{"formula": "Cs2LiSbS4", "sg": "C2", "xc": "r2SCAN", "density ρ [g/cc]": 3.27, "energy above the lowest-energy combination of other phases [meV atom⁻¹]": 3, "cohesive energy per atom [eV atom⁻¹]": 3.24}
{"formula": "niobium vanadium boride (NbVB4)", "sg": "Immm", "xc": "PBEsol", "formation energy [eV atom⁻¹]": -0.8}
{"formula": "Li2HgSiTe4", "sg": "I-4", "xc": "r2SCAN+rVV10", "formation energy [eV atom⁻¹]": -0.5}
{"formula": "Ti3SiN2", "sg": "P-3m1", "xc": "r2SCAN", "formation energy [eV atom⁻¹]": -1.4}
{"formula": "potassium tantalum tungsten oxide (K2Ta2WO9)", "sg": "P3m1", "xc": "r2SCAN", "formation energy [eV atom⁻¹]": -2.7}
{"formula": "moncheite (PtTe2)", "xc": "vdW-DF-cx", "net magnetization [μB per atom]": 0.0}
{"formula": "RbNaSiO3", "sg": "Cmce", "xc": "r2SCAN", "optical dielectric constant": 2.31, "lowest zone-centre optical mode frequency [cm⁻¹]": -95, "highest zone-centre phonon wavenumber with the longitudinal-optical (LO) correction [cm⁻¹]": 1083}
{"formula": "barium manganese cadmium antimonide (Ba3Mn2Cd4Sb6)", "sg": "I4/mmm", "xc": "HSE06", "computed band gap [eV]": 0.5}
{"formula": "Rb2I2ClF3", "sg": "Pm", "xc": "r2SCAN+rVV10", "net magnetization [μB per atom]": 0.0}
{"formula": "intermetallic Pt2CuZn", "sg": "Fm-3m", "xc": "r2SCAN", "intrinsic resistivity at 300 K [μΩ cm]": 3}
{"formula": "gold aluminum sulfide (AuAlS2)", "sg": "R-3m", "xc": "r2SCAN", "electronic part of the relative permittivity at the r²SCAN level": 7.03}
{"formula": "L12 YAl3", "case": "element: Al", "xc": "PBEsol, harmonic", "PBEsol frequency of the lowest zone-center optical mode (imaginary given as negative) [cm⁻¹]": 184, "GGA-PBEsol frequency of the top Gamma-point phonon excluding the LO shift [cm⁻¹]": 299, "PBEsol frequency of the softest cell-doubling mode (negative values denote imaginary modes) [cm⁻¹]": 108, "PBEsol frequency of the most unstable phonon mode (negative, or 0 if no mode is unstable) [cm⁻¹]": 0, "highest phonon frequency calculated with PBEsol [cm⁻¹]": 307, "average phonon frequency (PBEsol) [cm⁻¹]": 213}
{"formula": "lithium platinum hydride (LiPtH2)", "sg": "P4/mmm", "xc": "r2SCAN", "density ρ [g/cc]": 9.65, "energy above the lowest-energy combination of other phases [meV atom⁻¹]": 22, "cohesive energy per atom [eV atom⁻¹]": 3.41, "total density of states (TDOS) at EF [per eV per atom]": 0.13}
{"formula": "LiLuO2", "sg": "I41/amd", "xc": "PBE", "density ρ [g/cc]": 7.28, "energy above the lowest-energy combination of other phases [meV atom⁻¹]": 7, "cohesive energy per atom [eV atom⁻¹]": 5.92}
{"formula": "Ba3(BO3)As", "sg": "P6_3/mmc", "xc": "r2SCAN", "computed Kane energy parameter of the lowest vertical band-to-band transition [eV]": 0.14}
{"formula": "BaHg2Sn2", "sg": "I4/mmm", "xc": "PBEsol", "density ρ [g/cc]": 8.88, "total density of states (TDOS) at EF [per eV per atom]": 0.23}
{"formula": "ZrRu3C", "sg": "Pm-3m", "xc": "r2SCAN, for the best-conducting or the mean polarisation", "lowest plasmon energy ħω_p (highest-conductivity or averaged polarization) [eV]": 12.00}
{"formula": "cesium rhenium chloride (Cs2ReCl6)", "sg": "Fm-3m", "xc": "r2SCAN+rVV10", "volume per atom [Å³/atom]": 29, "experimental value": "volume = 29.96 Å³/atom (diffraction)"}
{"formula": "lithium copper tantalum oxide (LiCu2TaO4)", "sg": "C2/c", "case": "element: O", "xc": "r2SCAN, with a core hole", "average O 1s binding energy (core-hole method) [eV]": 529.99, "range of O 1s core-level binding energies across sites [eV]": 0.28}
{"formula": "potassium palladium boride (K3Pd7B2)", "sg": "R-3m", "xc": "r2SCAN", "√⟨v_F²⟩ [10⁵ m/s]": 5.62, "plasma frequency anisotropy ωp,mid/ωp,min": 1.3}
{"formula": "NbS2Cl2", "sg": "P-1", "xc": "HSE06", "computed smallest valence-to-conduction band separation at the same k-point [eV]": 2.55}
{"formula": "intermetallic PdTl", "sg": "P6_3/mmc", "xc": "r2SCAN, from the optical spectrum", "plasma frequency of the Drude term [eV]": 6.40}
{"formula": "lutetium magnesium copper arsenide (LuMgCuAs2)", "sg": "P3m1", "xc": "HSE06", "remark": "without LO-TO splitting", "highest-frequency Γ mode without LO–TO splitting [cm⁻¹]": 314}
{"formula": "GaTeCl", "sg": "Pnnm", "xc": "r2SCAN, of the electrons alone", "double refraction": 0.526, "refractive index (RI)": 2.346}